First-principles data

formula  space group  case  functional  remark  result  observed
cubic CaO4Y2  Fd-3m  lattice parameters set to CaLa2O4 values  DFT (PBEsol)  -  arithmetic mean of the Voigt and Reuss shear moduli 43.43 GPa; VRH-averaged elastic modulus E 103.6 GPa; elastic tensor component C11 104.4 GPa; elastic tensor component C12 31.95 GPa; elastic tensor component C44 49.05 GPa  -
PbSn5Se6  C2/m  -  DFT (PBEsol)  -  unit-cell edge length a 7.317 Å; b-axis lattice constant 12.67 Å; unit-cell parameter c 7.320 Å; density 6.617 g/cm³; mean nearest-neighbour (NN) spacing 2.964 Å; lattice angle β of the conventional cell 109.5 degrees  -
Nb3Cr3C2N4  P3m1  -  DFT (r2SCAN)  -  mean density of states in a window of roughly ±0.4 eV centred on EF 0.404 states/eV per atom; spin polarisation of the electronic states near the Fermi level 27.61 %; largest on-site spin moment 2.609 μB  -
monoclinic Ba2OPSbZn2  Cm  -  SevenNet-0+D3(BJ) (machine-learned potential)  doubtful: it relaxed to a cell whose proportions differ from the given one's by over 8%  formation energy -1.1 eV per atom  -
tetragonal CuPd5Ti2  I4/mmm  -  MACE-MPA-0 (machine-learned potential)  -  formation energy -0.5 eV per atom  -
Ba3Bi2P4  C2/c  -  DFT (r2SCAN)  -  formation energy -0.8 eV per atom  -
triclinic C16H24Cl2N2O4  P-1  -2% (001) biaxial strain  HSE06+D3  -  atomic volume 9 A^3/atom  unstrained C16H24Cl2N2O4 (P-1): volume = 8.71 Å³/atom (100 K, diffraction)
tetragonal MoV7  P4/mmm  -  SevenNet-0 (machine-learned potential)  -  elastic tensor component C11 296.1 GPa; elastic tensor component C12 158.6 GPa; elastic tensor component C13 156.8 GPa; elastic tensor component C33 273.0 GPa; elastic tensor component C44 -9.07 GPa  -
ScVIr6  P4/mmm  -  DFT (r2SCAN)  -  atomic volume 15 A^3/atom  -
trigonal BaFeO8S2  P-3m1  uniaxially strained by +1.5% along [0001], zero transverse strain  hybrid DFT (HSE06)  -  largest on-site spin moment 3.655 μB; strain energy 0.772 meV/atom; uniaxial stress (tension positive) 1.122 GPa  -
monoclinic AuPbScSe3  P2_1/m  -  PET-OMAD-S (machine-learned potential)  doubtful: it relaxed to a cell whose proportions differ from the given one's by over 8%  lowest zone-center optical phonon frequency (negative if imaginary) 22.80 1/cm  -
Sr2CaPBi  P4/mmm  at 3 GPa  hybrid DFT (HSE06)  -  calculated VBM–CBM gap 0.5 eV  -